Calculated properties

| Crystal | Symmetry | System | measured | Method | Remark | Result |
|---|---|---|---|---|---|---|
| CoAuK₂O₄ (010) surface | Amm2 | 6.6 Å slab | - | PBEsol | - | net spin moment 0.25 μ_B/atom |
| Ni₂CoFe₃Ge₃ | Amm2 | - | - | HSE12 | - | DOS near EF (about ±0.4 eV) 0.224 states/eV per atom; spin polarization around the Fermi energy -4.44 %; largest local spin magnetic moment μ_spin 3.202 μB |
| ZrI2Cl | Amm2 | S substituting for I (site 2 of 3), 1 in 16 | - | HSE06+D3(BJ) | - | calculated E_LUMO − E_HOMO 0.000 eV |
| Ga₂InCa₅ | I4/mcm | Zn_Ga center, 12.5% Zn doping | - | LDA | - | DOS near EF (about ±0.4 eV) 0.861 states/eV per atom |
| tetragonal WO₃ | P4/nmm | - | WO3 (P21/c): band gap = 2.7 eV | HSE06 | - | calculated energy gap 1.72 eV |
| SrPdP | P-6m2 | - | - | r2SCAN | - | DOS near EF (about ±0.2 eV) 0.430 states/eV per atom; average Fermi velocity 6.210 10⁵ m/s |
| ordered CoGa₀.₂Al₀.₈ | P4/mmm | - | - | PBEsol | - | formation energy from the elements -0.56 eV atom⁻¹ |
| HfPbO₃ | C2/m | - | HfPbO3 (perovskite, Pbam): band gap = 3.4 eV (optical measurement) | r2SCAN+rVV10 | - | calculated energy gap 2.59 eV |
| CaPd6In6 | C2/m | neutral Ca-on-In antisite (6-fold site), 26-atom cell | - | HSE06 | - | DOS near EF (about ±0.4 eV) 0.383 states/eV per atom |
| Cu₃AsSe₄ | Pmm2 | - | - | PBEsol | - | volume 21.2 Å^3/atom |
| TlCl (001) surface | Fm-3m | 15.8 Å slab | bulk TlCl (Pm-3m): smallest direct gap = 3.42 eV | GW (G0W0 from r2SCAN) | - | calculated minimum direct energy gap 4.541 eV |
| Ba2TaN3 | C2/c | (001) surface, 13.2 Å film | - | r2SCAN | - | calculated energy gap 2.23 eV |
| Ga₂AgPt₂ (100) surface | P4/mbm | 3.7 Å slab | - | r2SCAN+SOC | - | specific surface energy 1.54 J/m2 |
| Co2Pt2Ni3 | R3m | - | - | SevenNet-l3i5 (machine-learned potential) | - | G_VRH 72.43 GPa; Young's modulus (Voigt–Reuss–Hill average) 194.3 GPa; elastic stiffness constant C11 331.4 GPa; elastic stiffness constant C12 167.5 GPa; elastic stiffness constant C13 128.0 GPa; elastic stiffness constant C33 330.2 GPa |
| In₂GaScN₄ | Pm | - | - | r2SCAN | - | εs 11.9 |
| LuH2Br | - | neutral Br vacancy in a sheet, 32-atom cell | - | PBEsol | - | cell spin magnetic moment 1 μB; largest local spin magnetic moment μ_spin 0.047 μB |
| BaLiP (11-20) surface | P-6m2 | 8.7 Å slab | - | HSE06 | - | ionisation energy 2.91 eV |
| BaGaSnH | P3m1 | Bi substituting for Sn, 1 in 9 | - | HSE06 | - | calculated maximum bandgap in the neighbourhood of the Fermi energy 0.396 eV; calculated E_LUMO − E_HOMO 0.000 eV |
| La2CoGe2 | C2/m | neutral La vacancy (8-fold site), 30-atom cell, from the pure elements | - | r2SCAN+rVV10 | doubtful: it includes the strain energy of another functional's geometry | formation energy E_f 3.39 eV |
| AlNiRuTi | F-43m | Mn_Ni center, site fraction 1/8 | - | mBEEF | - | DOS near EF (about ±0.4 eV) 0.537 states/eV per atom |
| ZnPt₅As | P4/mmm | Al_As center, site fraction 1/4 | - | HSE06 | - | DOS near EF (about ±0.4 eV) 0.410 states/eV per atom |
| ZnNiY₂ | - | (110) surface slab, thickness ~10 Å, Lu replacing the outermost Y atoms | - | PBEsol | - | electron work function 3.48 eV |
| CrTa₂ | I4/mmm | Sb_Cr center, site fraction 1/9 | - | r2SCAN | - | cell parameter a 3.152 Å; c lattice constant 9.803 Å; average nearest-neighbor distance at the 8-coordinate dopant site 2.783 Å; atomic volume change ΔΩ/Ω0 2.593 % |
| In₄NPAs₂ | Pmm2 | Ge_P center, site fraction 1/4 | - | MS-PBEl | - | calculated E_LUMO − E_HOMO 0.000 eV |
| AgMgSe₂O₆ | C2/m | Bi_Se center, site fraction 1/6 | - | HSE06 | doubtful: the cell isn't fully relaxed | DOS near EF (about ±0.4 eV) 0.010 states/eV per atom |
| Sr2Ni4Ga3Sn | C222 | - | - | HSE06 | - | DOS near EF (about ±0.4 eV) 0.417 states/eV per atom |
| YMg₅ | - | (101) surface slab, ~13 Å thick ({301} of the parent tetragonal lattice), outermost Mg replaced by Cd | - | LDA | - | calculated energy gap 0.00 eV |
| NaKPH (11-20) surface | P3m1 | 14.9 Å slab | - | PBEsol | - | CBM depth below vacuum 1.94 eV |
| Sn₂SiGeO₈ | C2 | neutral V_O center (site 3 of 4), 24-atom supercell, referenced to the pure elements | - | PBEsol | - | formation energy E_f 3.40 eV |
| chalcopyrite ZnGeAs₂ | - | Te_Zn center, site fraction 1/8 | - | r2SCAN | - | cell parameter a 5.714 Å; c lattice constant 11.31 Å; atomic volume change ΔΩ/Ω0 2.367 % |
| Ca3GeS4 | Pmm2 | Te substituting for S (next to 2 Ca and 4 Ge), 1 in 16 | - | MN15-L | - | calculated maximum bandgap in the neighbourhood of the Fermi energy 1.428 eV; calculated E_LUMO − E_HOMO 1.428 eV |
| In₄TlI₅ | R-3m | neutral V_In center (site 1 of 2), 30-atom supercell, referenced to the pure elements | - | PET-OMat-S (machine-learned potential) | - | formation energy E_f 0.42 eV |